First-principles data

- Cl2 F1 Ti1 (I4₁md): r2SCAN+U+rVV10 current spin polarization along the optimal direction 0.0 %, largest altermagnetic band splitting 0.00 eV, average AM spin splitting 0.000 eV, E(lowest non-altermagnetic order) − E(lowest altermagnetic order) -0.2 meV per magnetic atom
- Ni4 Sc2 Si4 Zr1 (Immm): PBE bulk elastic modulus 151 GPa
- Nb2SiB (R-3m): PBE bulk elastic modulus 182 GPa
- wurtzite indium monophosphide (P6₃mc): r²SCAN bulk elastic modulus 68 GPa [expt.: InP (F-43m): bulk modulus = 71 GPa (from measured elastic constants)]
- kyanite (Al₂SiO₅) (P1̄): r2SCAN0 calculated smallest direct band-gap energy Eg,dir 9.38 eV, mass density 3.74 g/cm^3, ΔE vs. competing phases -5 meV/atom [expt.: band gap = 9.4 eV (kyanite, 300 K, normal-incidence specular reflectance), density = 3.67 g/cm³ (kyanite, 293 K)]
- Cr9 K2 Pd1 S16 (P1̄): r²SCAN net magnetization 0.00 μ_B/atom
- Ir1 Sb1 Te1 (P2₁3): a Pourbaix diagram (r2SCAN+rVV10, with tabulated energies of ions and oxides) max. dissolved or volatilized atom fraction (O and H not counted, pH 7, E = −0.7 to 0.7 V) 67 %, V(O-containing solid products)/V(parent) at maximum ΔG_pbx over −0.7 to 0.7 V, pH 7 0.0, largest thermodynamic driving force for aqueous decomposition at pH 7 over the −0.7 to 0.7 V potential window 0.46 eV per atom
- C2 Mg1 N4 Ni1 (Pnnm): r2SCAN+rVV10 heat of formation -0.38 eV per atom
- Br3 Ra1 Rb1 (Pnma): r²SCAN heat of formation -2.28 eV per atom
- Bi3O2Cl2F3 (P-1), (101) surface: r2SCAN+rVV10 E_surf 0.37 J/m2
- ZrSi2-type hafnium disilicide: r²SCAN net magnetization 0.00 μ_B/atom
- Co1 Ni3 O8 P1 Zn1 (Cm): r²SCAN mass density 5.57 g/cm^3, ΔE vs. competing phases 108 meV/atom, cohesive energy (E_coh) 4.81 eV per atom
- V2W3Si3C (P63/mcm): PBE net magnetization 0.00 μ_B/atom
- Co2 O5 Sr2 (Pbam): PBE+U (remark: the magnetic order is undecided) net magnetization 0.00 μ_B/atom
- Al2 Gd1 Pd1 (Cmcm): PBE heat of formation -0.77 eV per atom
- Cu1 Li1 S1 (R3): HSE06 net magnetization 0.00 μ_B/atom
- Ga7 Li3 (R3̄m): r²SCAN volume 17.5 Å3/atom
- Ag1 Ba1 O2 (P4/mmm): the RPA on formation and cohesion (on PBE's orbitals) ACFDT-RPA formation energy -1.56 eV per atom, RPA cohesive energy 3.89 eV per atom
- Ba2 Cu2 La2 O10 Si1 Zn1 (Aea2): r²SCAN volume 13.7 Å3/atom
- O4 Pb2 Pu1 (P4/nmm): r2SCAN+rVV10 heat of formation -2.26 eV per atom
- Cd1 Na2 O2 (C2/c): HSE06 calculated E_gap 2.35 eV
- Bi1 Cs1 Mg1 (P6₃/mmc): r2SCAN+rVV10 bulk elastic modulus 20 GPa
- Co1 Fe2 S4 (Pban): r²SCAN heat of formation -0.47 eV per atom
- GdScWO6 (P321): a search for other structures (r2SCAN+U, from learned potentials' guesses) energy of the lowest competing structure found in a search relative to this crystal 31 meV/atom
- ordered Rb₀.₅Li₀.₅HgBr₃ (P1): r2SCAN+rVV10 modulus of rigidity 4.9 GPa, E-modulus 13 GPa
- Mg(BF₄)₂ (magnesium fluoroborate) (P3̄m1): r2SCAN+rVV10 calculated E_gap 9.18 eV
- B1 Co3 Sc1 (Pm3̄m): PBE heat of formation -0.39 eV per atom
- thiospinel CuIr₂S₄: PBE mass density 7.84 g/cm^3, ΔE vs. competing phases -28 meV/atom, cohesive energy (E_coh) 4.73 eV per atom, DOS at EF 0.61 per eV per atom [expt.: density = 7.84 g/cm³ (cuproiridisite)]
- Li4 Mg1 S7 Sn2 (Cc): HSE06 with spin-orbit coupling offset of the lowest direct bandgap above the fundamental bandgap (HSE06 hybrid functional with spin–orbit interaction) 0.00 eV, spin–orbit lowering of the HSE06 gap Eg 0.01 eV
- Y4NiPt3 (Pmm2), no spin: r²SCAN heat of formation -1.10 eV per atom
- wurtzite cadmium(II) telluride (P6₃mc): PBE volume 36.3 Å3/atom [expt.: CdTe (F-43m): volume = 34.01 Å³/atom (diffraction)]
- Al₂CO (aluminium monoxycarbide) (R3̄m): r²SCAN mass density 2.95 g/cm^3, ΔE vs. competing phases 207 meV/atom, cohesive energy (E_coh) 5.71 eV per atom [expt.: Al2CO (wurtzite type, P63mc): density = 3.09 g/cm³ (X-ray density, x-ray diffraction)]